At the DFT-r2SCAN level, TaCo2Zn [Fm-3m] shows a volume per atom of 12.9 Å³ per atom.

At the r2SCAN0 level, Ba24CuHf5O36 [P-1] shows a volume per atom of 17.9 Å³ per atom.

Experiment gives ScAuGe (P63mc) a volume of 18.34 Å³/atom (diffraction). At the DFT-r2SCAN level, ScAuGe [P63mc] shows a volume per atom of 18.6 Å³ per atom.

At the r2SCAN+U level, LaBiO3 [C2/m] shows a volume per atom of 18.0 Å³ per atom.

At the r2SCAN+U level, LiMgCr3VO8 [R3m] shows a volume per atom of 10.2 Å³ per atom.

At the DFT-r2SCAN level, TaW2C [P4/nmm] shows a volume per atom of 13.7 Å³ per atom.

According to r2SCAN+rVV10, MgCN2 [R-3m] has a volume per atom of 10.7 Å³ per atom.

At the DFT-r2SCAN level, Lu2Sc3O7 [C2/m] shows a volume per atom of 11.5 Å³ per atom.

At the DFT-r2SCAN level, Li23Zr12N23 [P31m] shows a volume per atom of 10.4 Å³ per atom.

At the DFT-r2SCAN level, Ta2MoN3 [P-62m] shows a volume per atom of 10.6 Å³ per atom.

At the r2SCAN+rVV10 level, BeGa2Te4 [I-4] shows a volume per atom of 28.3 Å³ per atom.

At the DFT-r2SCAN level, Hf4In3C2 [P3m1] shows a volume per atom of 18.6 Å³ per atom.